DFT results

Y4Al2O9 (P21/c) / hybrid DFT (HSE06) / calculated minimum direct band gap: 6.08 eV / bandgap calculated with spin–orbit coupling (SOC): 6.03 eV
strontium metaniobate (SrNb2O6) (Fm-3m, #225) / hybrid DFT (HSE06) / calculated minimum direct band gap: 2.83 eV / bandgap calculated with spin–orbit coupling (SOC): 2.79 eV [observed: SrNb2O6 (P21/c): band gap 4.18 eV (powder, UV-vis diffuse reflectance absorption edge)]
indium niobium selenide In7NbSe20 (P1, #1) / hybrid DFT (HSE06) / calculated minimum direct band gap: 1.31 eV
Bi2BrO4Y (P4/mmm, #123) / hybrid DFT (HSE06) / calculated minimum direct band gap: 2.82 eV
sodium bismuth oxide NaBi5O8 (P-1, #2) / hybrid DFT (HSE06) / calculated minimum direct band gap: 3.63 eV / theoretical density: 7.52 g/cc / signed distance to the hull of all other phases (positive above): 13 meV atom⁻¹
6H-perovskite Ba3CoO9Sb2 / r²SCAN+U / calculated minimum direct band gap: 2.88 eV / bandgap calculated with spin–orbit coupling (SOC): 2.85 eV
dolomite-type B2MnO6Sn / hybrid DFT (HSE06) / calculated minimum direct band gap: 4.23 eV / theoretical density: 4.78 g/cc / signed distance to the hull of all other phases (positive above): -13 meV atom⁻¹ [observed: density 4.73 g/cm³ (tusionite, dolomite type, measured specific gravity)]
magnesium titanium nitride Mg4TiN4 (Cmcm, #63) / hybrid DFT (HSE06) / calculated minimum direct band gap: 3.12 eV
manganese vanadium oxide MnVO4 (Imma, #74) / hybrid DFT (HSE06) / calculated minimum direct band gap: 2.67 eV
AlCuSTe (I212121, #24) / hybrid DFT (HSE06) / calculated minimum direct band gap: 1.77 eV
holmium titanium tantalum oxide HoTiTaO6 (P21/c, #14) / hybrid DFT (HSE06) (remark: 4f levels left out) / calculated minimum direct band gap: 5.17 eV / bandgap calculated with spin–orbit coupling (SOC): 5.16 eV
zirconium tin oxide ZrSnO4 (Cmmm, #65) / r²SCAN0 / calculated minimum direct band gap: 5.24 eV / theoretical density: 6.19 g/cc / signed distance to the hull of all other phases (positive above): 43 meV atom⁻¹
actinium trihydride (AcH3) (Fm-3m, #225) / hybrid DFT (HSE06) / calculated minimum direct band gap: 1.49 eV
Sb2AsSe2 (C2/m) / hybrid DFT (HSE06) / calculated minimum direct band gap: 0.52 eV / bandgap calculated with spin–orbit coupling (SOC): 0.29 eV
aluminum monosulfide (AlS) (R3m, #160) / hybrid DFT (HSE06) / calculated minimum direct band gap: 3.30 eV
barium tungsten oxide Ba2WO5 (Pnma, #62) / hybrid DFT (HSE06) / calculated minimum direct band gap: 4.42 eV / theoretical density: 7.28 g/cc / signed distance to the hull of all other phases (positive above): -21 meV atom⁻¹ [observed: band gap 3.9 eV (powder, UV-vis diffuse reflectance)]
CaY2O4 (Pnma) / hybrid DFT (HSE06) / calculated minimum direct band gap: 5.38 eV / bandgap calculated with spin–orbit coupling (SOC): 5.38 eV / theoretical density: 4.84 g/cc / signed distance to the hull of all other phases (positive above): 69 meV atom⁻¹
calcium beryllium oxide CaBeO2 (P212121, #19) / hybrid DFT (HSE06) / calculated minimum direct band gap: 7.17 eV / theoretical density: 3.34 g/cc
Ba3Co2O7 (Ccce) / hybrid DFT (HSE06) / calculated minimum direct band gap: 1.44 eV
aluminum germanide Al6Ge5 (R-3c, #167) / r²SCANh / calculated minimum direct band gap: 1.30 eV / bandgap calculated with spin–orbit coupling (SOC): 0.96 eV / theoretical density: 3.97 g/cc
magnesium beryllium telluride MgBe2Te3 (Cmc21, #36) / hybrid DFT (HSE06) / calculated minimum direct band gap: 3.35 eV / bandgap calculated with spin–orbit coupling (SOC): 2.85 eV
CuLa2NaO16W4 (P1, #1) / hybrid DFT (HSE06) / calculated minimum direct band gap: 3.05 eV / bandgap calculated with spin–orbit coupling (SOC): 2.94 eV / theoretical density: 6.84 g/cc / signed distance to the hull of all other phases (positive above): 11 meV atom⁻¹
Ba3NaO6Sb (R-3c, #167) / hybrid DFT (HSE06) / calculated minimum direct band gap: 4.84 eV / bandgap calculated with spin–orbit coupling (SOC): 4.69 eV
cesium magnesium tin phosphide Cs2Mg3SnP4 (Ibam, #72) / hybrid DFT (HSE06) / calculated minimum direct band gap: 2.20 eV / bandgap calculated with spin–orbit coupling (SOC): 2.20 eV
magnesium zinc oxide Mg2ZnO3 (I4/mmm, #139) / hybrid DFT (HSE06) / calculated minimum direct band gap: 5.22 eV
AgBaFTe (P4/nmm, #129) / hybrid DFT (HSE06) / calculated minimum direct band gap: 2.51 eV
K2N2O5 (Ima2, #46) / hybrid DFT (HSE06) / calculated minimum direct band gap: 4.32 eV
LiIn2AsSe2 (I-4m2) / hybrid DFT (HSE06) / calculated minimum direct band gap: 1.46 eV / bandgap calculated with spin–orbit coupling (SOC): 1.34 eV
cadmium beryllium sulfide Cd4BeS5 (I-4, #82) / hybrid DFT (HSE06) / calculated minimum direct band gap: 2.60 eV / bandgap calculated with spin–orbit coupling (SOC): 2.58 eV
silver mercury tin sulfide Ag2HgSnS4 (I-42m, #121) / HSE06+D3 / calculated minimum direct band gap: 1.05 eV / bandgap calculated with spin–orbit coupling (SOC): 1.02 eV / theoretical density: 5.79 g/cc / signed distance to the hull of all other phases (positive above): -6 meV atom⁻¹ [observed: Ag2HgSnS4 (orthorhombic): band gap 1.38 eV (298 K), density 5.774 g/cm³ (calculated from lattice parameters, X-ray); Ag2HgSnS4 (wurtzite-stannite, Pmn21): band gap 1.32 eV]
AgCuZnSiTe4 (I-4) / hybrid DFT (HSE06) / calculated minimum direct band gap: 1.66 eV
Al2SeSi (I-42d, #122) / hybrid DFT (HSE06) / calculated minimum direct band gap: 1.97 eV